DFT results

crystal	space group	expt.	theory	result
ScZrCu2	No. 123	-	r2SCAN	average volume per atom 17.1 Å³ per atom
Cs3Ag3Sb2	No. 166	-	r²SCAN+rVV10	D_calc 5.54 g/cm³; decomposition energy ΔE_d (compound minus competing phases) -13 meV/atom; cohesive energy 2.60 eV per atom
silver(I) iodide	No. 164	AgI (P6mm): volume 34.45 Å³/atom (diffraction)	r²SCAN+D4	average volume per atom 32.5 Å³ per atom
KNbMoO6	No. 6	-	r2SCAN	average volume per atom 13.1 Å³ per atom
MnPtSi	No. 62	saturation moment per atom 0.9667 μB (powder, in a saturating field, 1.8 K, SQUID magnetometry)	r2SCAN	magnetization M 1.17 μB/atom
iron(III) tantalate	No. 65	-	r²SCAN+U	D_calc 7.45 g/cm³; decomposition energy ΔE_d (compound minus competing phases) 33 meV/atom
EuH2B2O3	No. 157	-	HSE06	HSE06 band gap 3.79 eV
Pt3Au	No. 221	-	r²SCAN+rVV10	occupied Au d-band center -4.43 eV